First-principles data

Compound, Symmetry, Case, Theory, Remark, Result, experiment
MgMnGe, P4/nmm, "(100) surface, 5.8 Å film", SevenNet-l3i5 (machine-learned potential), -, surface formation energy 1.0 J m⁻², -
AlGaS3, Cc, -, DFT-r2SCAN, -, lattice parameter a 11.26 angstrom; b-axis lattice constant 6.465 angstrom; cell parameter along the c axis 7.032 angstrom; density 2.929 g cm⁻³; average nearest-neighbor distance 2.230 angstrom; conventional unit cell angle β 121.3 deg, -
RbBa3, P63/mmc, -, PET-MAD-S 1.6 (machine-learned potential), -, highest Gamma-point phonon wavenumber of the calculated cell 68.77 1/cm, -
Ta2AsP, Imm2, "(010) surface, 8.5 Å film", PET-MAD-S 1.6 (machine-learned potential), -, surface formation energy 2.7 J m⁻², -
Lu4S5O, C2, "(100) facet, 9.8 Å film", HSE06+D3(BJ), -, IP 6.2 eV, -
ordered MoS0.5Se1.5, P2/m, "ultrathin sheet, 1 layer", HSE06@PBE, doubtful, IP 5.7 eV, -
PtTe, R-3m, "(11-20) surface, 5.9 Å film", DFT-PBE, -, density of states N(E) averaged over approximately EF ± 0.2 eV 0.611 states/eV per atom, -
AlSc2N3, I4/mmm, "(110) facet, 6.6 Å film", DFT-PBE, -, "theoretical direct gap Eg,dir 0.871 eV", -
BN, Fmm2, "ultrathin sheet, 2 layers", optB88-vdW, -, "theoretical direct gap Eg,dir 4.453 eV", "BN (hexagonal (h-BN), P63/mmc): smallest direct gap 6.45 eV (film, doped, 300 K, photocurrent excitation spectroscopy)"
Co4Sc3LaTe4, P-43m, -, DFT-PBEsol, doubtful: it includes the strain energy of another functional's geometry, enthalpy of mixing ΔH_mix from the F-43m end members ScCoTe and LaCoTe 62.00 meV per atom, -
Sn2H, -, "ultrathin sheet, with Cl for the outermost H", DFT-PBEsol, doubtful, E_vac − EF 6.2 eV, -
SnBa2As2, Cmc21, -, DFT-PBEsol, -, density 5.675 g cm⁻³; average nearest-neighbor distance 2.909 angstrom; lattice parameter a 4.311 angstrom; b-axis lattice constant 20.94 angstrom; cell parameter along the c axis 7.044 angstrom; average distance d_avg from Sn to the 4 nearest atoms 2.915 angstrom, -
CdCl2, R-3m, "ultrathin sheet, 1 layer", PET-OMat-S+D3(BJ) (machine-learned potential), -, cleaving energy 0.2 J m⁻², -
Ta3CN2, Imm2, "(010) facet, 9.0 Å film", DFT-PBEsol, -, E_vac − EF 4.7 eV, -
wurtzite InN, P63mc, -, HSEsol, -, "theoretical direct gap Eg,dir 0.631 eV", band gap 0.69 eV
2H-WTe2, -, "neutral native Te interstitial, 24-atom cell, Te-rich", PET-OMat-S (machine-learned potential), doubtful: it includes the strain energy of another functional's geometry, formation energy E_f 4.1 eV, -